First-principles data

We ran r2SCAN meta-GGA on niobium diphosphide [Cmc21] and found that its magnetization M is 0.0 μB/atom.

We ran r2SCAN meta-GGA on GaZrSb [I4/mmm] and found that its modulus of rigidity is 17 GPa and its E-modulus is 48 GPa.

We ran r2SCAN+rVV10 on boron monoselenide [R3m] and found that its ΔH_f is -0.2 eV atom⁻¹.

We ran r2SCAN+rVV10 on VBO4 [I-4] and found that its calculated density is 2.63 g cm⁻³, its decomposition energy (negative if stable) is 35 meV per atom and its E_coh is 6.27 eV atom⁻¹.

When the GaPt3Pd2 (001) surface [Cm] is calculated with r2SCAN meta-GGA, the surface energy γ is 1.3 J/m^2.

When thallium(I) hexafluoroantimonate [R-3] is calculated with r2SCAN, averaged at 300 K, the direction-averaged hole mass is 4.75 mₑ.

We ran r2SCAN+rVV10 on the SnIn3Br5 (102) surface [P21/m] and found that its surface energy γ is 0.2 J/m^2.

When the Sn–vacancy pair in polar HfO2 (four-coordinated vacancy site, Δμ(O) = −2 eV) is calculated with VASP (PBEsol, Makov-Payne) (remark: Fermi level 2 eV below the conduction edge), the formation energy E_f is 2.76 eV.

When ZnTe doped to 10^17.9 cm⁻³ with phosphorus and grown at 1000 °C with the anion chemical potential a fraction 0.1 of the way from the anion-poor to the anion-rich limit is calculated with VASP (PBEsol), the log₁₀ of the hole density in cm⁻³ is 18.36, the log10(compensating charge concentration [cm^-3]) is 14.73, the solid solubility as log10(atoms/cm³) is 20.41 and the dopant supersaturation is -1.13 eV.

When Cd2Pd2Ac [I4/mmm] is calculated with r2SCAN meta-GGA, the calculated density is 9.62 g cm⁻³, the decomposition energy (negative if stable) is 0 meV per atom, the E_coh is 3.40 eV atom⁻¹ and the density of states at the Fermi level is 0.44 per eV per atom.

When the Pd2B (110) surface [Pnnm] is calculated with r2SCAN+rVV10, the E_vac − E_F is 4.4 eV.

When the ZnPt2Zr (110) surface [Fm-3m] is calculated with r2SCAN meta-GGA, the E_vac − E_F is 4.2 eV.

We ran r2SCAN meta-GGA on PtPd2Mg3 [Cmmm] and found that its atomic volume is 16 A^3/atom.

We ran r2SCAN meta-GGA on Tl2Sr3Pb2F12 [Cm] and found that its calculated density is 6.21 g cm⁻³ and its E_coh is 4.53 eV atom⁻¹.

We ran VASP (HSE06 on PBE+U geometries) on 20-nm-thick Mg-doped Ga17In19N36 and found that its energy of the defect level above the VB edge is 0.1122 eV and its log10(τ_SRH) is -4.51 s.

When In3Lu2Ba [I4/mmm] is calculated with DFT (PBE), the ΔH_f is -0.3 eV atom⁻¹.

We ran HSE06 hybrid DFT on half-Heusler BiNiY [F-43m] and found that its computed direct band gap is 1.24 eV.

When Ti2YSi [Cmcm] is calculated with r2SCAN meta-GGA, the calculated density is 4.45 g cm⁻³, the decomposition energy (negative if stable) is 21 meV per atom, the E_coh is 5.07 eV atom⁻¹ and the density of states at the Fermi level is 0.62 per eV per atom.

When ThZrSb [I4/mmm] is calculated with r2SCAN+rVV10, the ΔH_f is -0.8 eV atom⁻¹.

When La5Si3 [I4/mcm] is calculated with DFT (PBE), the calculated density is 5.79 g cm⁻³, the decomposition energy (negative if stable) is -11 meV per atom, the E_coh is 4.96 eV atom⁻¹ and the density of states at the Fermi level is 1.08 per eV per atom. Experimentally, it has a density of 5.828 g/cm³ (X-ray).

We ran r2SCAN meta-GGA on Al6SrBa [Pmma] and found that its ΔH_f is -0.3 eV atom⁻¹.

We ran r2SCAN meta-GGA on the Pt2AcGe2 (100) surface [I4/mmm] and found that its E_vac − E_F is 4.0 eV.

We ran HSE06 hybrid DFT on Zn2Bi9Br9 [P321] and found that its computed direct band gap is 0.88 eV.

We ran r2SCAN meta-GGA on dilithium cuprate [Immm] and found that its ΔH_f is -1.5 eV atom⁻¹. Experiment gives it a formation enthalpy of -780.6 kJ/mol (powder, 298 K, HCl solution calorimetry at room temperature).

When Mg2LaGe2 [P4/mmm] is calculated with r2SCAN meta-GGA, the calculated density is 4.92 g cm⁻³, the decomposition energy (negative if stable) is 16 meV per atom, the E_coh is 3.65 eV atom⁻¹ and the density of states at the Fermi level is 0.32 per eV per atom.

When B2SeS [P2/m] is calculated with r2SCAN+D4, the ΔH_f is -0.3 eV atom⁻¹.

We ran r2SCAN meta-GGA on CaTiB2O6 [P-31c] and found that its ΔH_f is -3.0 eV atom⁻¹.

We ran DFT (PBEsol) on calcium silicon nitride [P212121] and found that its ΔH_f is -1.4 eV atom⁻¹.

We ran r2SCAN meta-GGA on the Cu2LaSi2 (103) surface [I4/mmm] and found that its surface energy γ is 1.2 J/m^2.

When the V_B^{×} defect in γ-lithium metaborate (under boron-rich conditions) is calculated with r2SCAN meta-GGA, the defect formation enthalpy ΔH_f is 10.8 eV.

When the Si supercell with 1 Si removed and 2 Na and 1 H inserted (q = −1, structure 264102) is calculated with our DFT code (PBEsol), the energy relative to the starting structure is -0.64 eV.

When BaMg2I6 [P-31m] is calculated with r2SCAN+rVV10, the calculated density is 4.29 g cm⁻³ and the decomposition energy (negative if stable) is 78 meV per atom.